| formula | symmetry | system | method | result | lab value |
|---|---|---|---|---|---|
| rosiaite-type lead metaantimonate | - | biaxial ε∥ = -4.5%, (0001) plane | r2SCAN | a-axis length 5.079 Å; lattice parameter c 5.692 Å; mass density 7.140 g cm⁻³; average nearest-neighbor distance ⟨dNN⟩ 2.032 Å; minimum distance from Sb to its nearest neighbors 1.968 Å; longest center-to-vertex distance in the Sb coordination polyhedron 1.968 Å | unstrained PbSb2O6 (PbSb2O6 type, P-31m): a = 5.3, c = 5.37 Å |
| delafossite PdCoO2 | - | [0001] axis strained uniaxially by -1% | r2SCAN | a-axis length 2.834 Å; lattice parameter c 17.58 Å; mass density 8.042 g cm⁻³; average nearest-neighbor distance ⟨dNN⟩ 1.913 Å; minimum distance from Pd to its nearest neighbors 1.984 Å; longest center-to-vertex distance in the Pd coordination polyhedron 1.984 Å | unstrained PdCoO2 (delafossite 3R, R-3m): a = 2.831, c = 17.746 Å (hexagonal setting, powder X-ray diffraction) |
| ZnGeAs2 | P-4m2 | - | PBEsol | a-axis length 3.983 Å; lattice parameter c 5.659 Å; mass density 5.323 g cm⁻³; average nearest-neighbor distance ⟨dNN⟩ 2.429 Å | ZnGeAs2 (chalcopyrite, I-42d): density = 5.32 g/cm³ |
| B2Al5As4Bi3 | R3m, no. 160 | external pressure of 4 GPa | r2SCAN | a-axis length 3.966 Å; lattice parameter c 69.47 Å; mass density 5.703 g cm⁻³; average nearest-neighbor distance ⟨dNN⟩ 2.390 Å; minimum distance from B to its nearest neighbors 2.331 Å; longest center-to-vertex distance in the B coordination polyhedron 2.412 Å | - |
| TaNbI6Br2 | C2, no. 5 | [010] axis strained uniaxially by -1.5% | HSE06+D3 | a-axis length 13.46 Å; b lattice parameter 7.409 Å; lattice parameter c 9.459 Å; mass density 5.556 g cm⁻³; average nearest-neighbor distance ⟨dNN⟩ 2.669 Å; minimum distance from I to its nearest neighbors 2.681 Å | - |
| thallium hexachlorostannate | Fm-3m, no. 225 | - | r2SCAN | a-axis length 10.00 Å; mass density 4.912 g cm⁻³; average nearest-neighbor distance ⟨dNN⟩ 2.686 Å | a = 9.99 Å (K2PtCl6 type (J1_1)) |
| In2Al2BP5 | Cm, no. 8 | biaxial ε∥ = -1.2%, (010) plane | HSE06 | a-axis length 12.47 Å; b lattice parameter 3.845 Å; lattice parameter c 9.393 Å; mass density 3.753 g cm⁻³; average nearest-neighbor distance ⟨dNN⟩ 2.239 Å; minimum distance from B to its nearest neighbors 1.965 Å | - |
| Sn2Zn2TeSSe2 | P3m1, no. 156 | - | r2SCAN+rVV10 | a-axis length 3.999 Å; lattice parameter c 15.98 Å; mass density 5.147 g cm⁻³; average nearest-neighbor distance ⟨dNN⟩ 2.568 Å; minimum distance from Se to its nearest neighbors 2.724 Å; longest center-to-vertex distance in the Se coordination polyhedron 2.730 Å | - |
| TaCoAg | Cmcm, no. 63 | [010] axis strained uniaxially by +1.6% | r2SCAN | a-axis length 2.937 Å; b lattice parameter 16.23 Å; lattice parameter c 3.890 Å; mass density 12.46 g cm⁻³; average nearest-neighbor distance ⟨dNN⟩ 2.523 Å; minimum distance from Ag to its nearest neighbors 2.575 Å | - |
| Cs4RbKSb2 | P-6m2, no. 187 | - | HSE06 | a-axis length 6.369 Å; lattice parameter c 12.00 Å; mass density 3.545 g cm⁻³; average nearest-neighbor distance ⟨dNN⟩ 3.828 Å | - |
| Cs2KTiF6 | Fm-3m, no. 225 | - | r2SCAN | a-axis length 9.095 Å; mass density 4.122 g cm⁻³; average nearest-neighbor distance ⟨dNN⟩ 2.290 Å; minimum distance from Ti to its nearest neighbors 1.983 Å; longest center-to-vertex distance in the Ti coordination polyhedron 1.983 Å | a = 9.12 Å (cubic elpasolite) |
| NbV2Se4Te2 | P3m1 | spins ferromagnetic | rev-vdW-DF2 | a-axis length 3.401 Å; lattice parameter c 20.47 Å; mass density 6.201 g cm⁻³; average nearest-neighbor distance ⟨dNN⟩ 2.609 Å | - |
| NiS2 | P63mc | -3.6% uniaxial strain along [11-20] | r2SCAN+D3(BJ) | a-axis length 3.322 Å; lattice parameter c 10.24 Å; mass density 4.271 g cm⁻³; average nearest-neighbor distance ⟨dNN⟩ 2.227 Å; minimum distance from S to its nearest neighbors 2.226 Å; longest center-to-vertex distance in the S coordination polyhedron 2.252 Å | unstrained NiS2 (vaesite, pyrite type, Pa-3): density = 4.45 g/cm³ (X-ray density from cell) |
| Mg4Ce2PtCu | Amm2, no. 38 | - | PBEsol | a-axis length 8.157 Å; b lattice parameter 4.256 Å; lattice parameter c 9.990 Å; mass density 6.091 g cm⁻³; average nearest-neighbor distance ⟨dNN⟩ 2.794 Å; minimum distance from Ce to its nearest neighbors 2.895 Å | - |
| PbHgZnTe3 | I4mm, no. 107 | - | r2SCAN | a-axis length 4.383 Å; lattice parameter c 18.20 Å; mass density 8.135 g cm⁻³; average nearest-neighbor distance ⟨dNN⟩ 2.921 Å; minimum distance from Te to its nearest neighbors 2.774 Å; longest center-to-vertex distance in the Te coordination polyhedron 3.259 Å | - |
| ZrTiGeSi3 | C2, no. 5 | - | r2SCAN | a-axis length 5.004 Å; b lattice parameter 8.582 Å; lattice parameter c 5.063 Å; mass density 5.191 g cm⁻³; average nearest-neighbor distance ⟨dNN⟩ 2.616 Å; ∠(a, c) of the conventional cell 119.4 ° | - |
| MnNi6Ga | P4/mmm, no. 123 | [001] axis strained uniaxially by -1.6% | PBEsol | a-axis length 3.549 Å; lattice parameter c 6.875 Å; mass density 9.145 g cm⁻³; average nearest-neighbor distance ⟨dNN⟩ 2.466 Å; minimum distance from Ni to its nearest neighbors 2.462 Å; longest center-to-vertex distance in the Ni coordination polyhedron 2.509 Å | - |
| lead selenide | Pm-3m, no. 221 | external pressure of 2 GPa | r2SCAN | a-axis length 3.722 Å; mass density 9.216 g cm⁻³; average nearest-neighbor distance ⟨dNN⟩ 3.223 Å; minimum distance from Pb to its nearest neighbors 3.223 Å; longest center-to-vertex distance in the Pb coordination polyhedron 3.223 Å; volume change -3.373 % | PbSe (clausthalite, cubic, Fm-3m) at ambient pressure: density = 8.1 g/cm³ (single crystal) |
| CrB-type YCo | - | - | r2SCAN | a-axis length 4.103 Å; b lattice parameter 10.15 Å; lattice parameter c 3.854 Å; mass density 6.120 g cm⁻³; average nearest-neighbor distance ⟨dNN⟩ 2.535 Å | a = 4.106, b = 10.358, c = 3.906 Å (single-crystal and powder diffraction, on the paper's own axes) |
| LaTlSeTe | P-6m2, no. 187 | - | HSE06 | a-axis length 4.509 Å; lattice parameter c 16.00 Å; mass density 6.481 g cm⁻³; average nearest-neighbor distance ⟨dNN⟩ 3.186 Å; minimum distance from Se to its nearest neighbors 3.033 Å; longest center-to-vertex distance in the Se coordination polyhedron 3.422 Å | - |
| MoFe2B4 | Immm, no. 71 | biaxial ε∥ = -2%, (001) plane | r2SCAN | a-axis length 2.943 Å; b lattice parameter 2.983 Å; lattice parameter c 12.82 Å; mass density 7.403 g cm⁻³; average nearest-neighbor distance ⟨dNN⟩ 1.943 Å; minimum distance from Mo to its nearest neighbors 2.292 Å | MoFe2B4 (Immm): a = 2.984, b = 3.128, c = 12.7 Å (diffraction, on the paper's own axes) |
| MgPd3 | Pmmn | at 12 GPa | r2SCAN | a-axis length 4.438 Å; b lattice parameter 5.498 Å; lattice parameter c 4.675 Å; mass density 10.01 g cm⁻³; average nearest-neighbor distance ⟨dNN⟩ 2.701 Å; minimum distance from Pd to its nearest neighbors 2.699 Å | - |
| In3AlP2Sb2 | Cm, no. 8 | - | PBEsol | a-axis length 15.96 Å; b lattice parameter 4.299 Å; lattice parameter c 14.88 Å; mass density 4.966 g cm⁻³; average nearest-neighbor distance ⟨dNN⟩ 2.555 Å; ∠(a, c) of the conventional cell 117.5 ° | - |
| calcium oxide | Pm-3m, no. 221 | external pressure of 6 GPa | HSE06 | a-axis length 2.870 Å; mass density 3.940 g cm⁻³; average nearest-neighbor distance ⟨dNN⟩ 2.485 Å; minimum distance from Ca to its nearest neighbors 2.485 Å; longest center-to-vertex distance in the Ca coordination polyhedron 2.485 Å; volume change -4.519 % | CaO (cubic, Fm-3m) at ambient pressure: density = 3.4 g/cm³ (293 K) |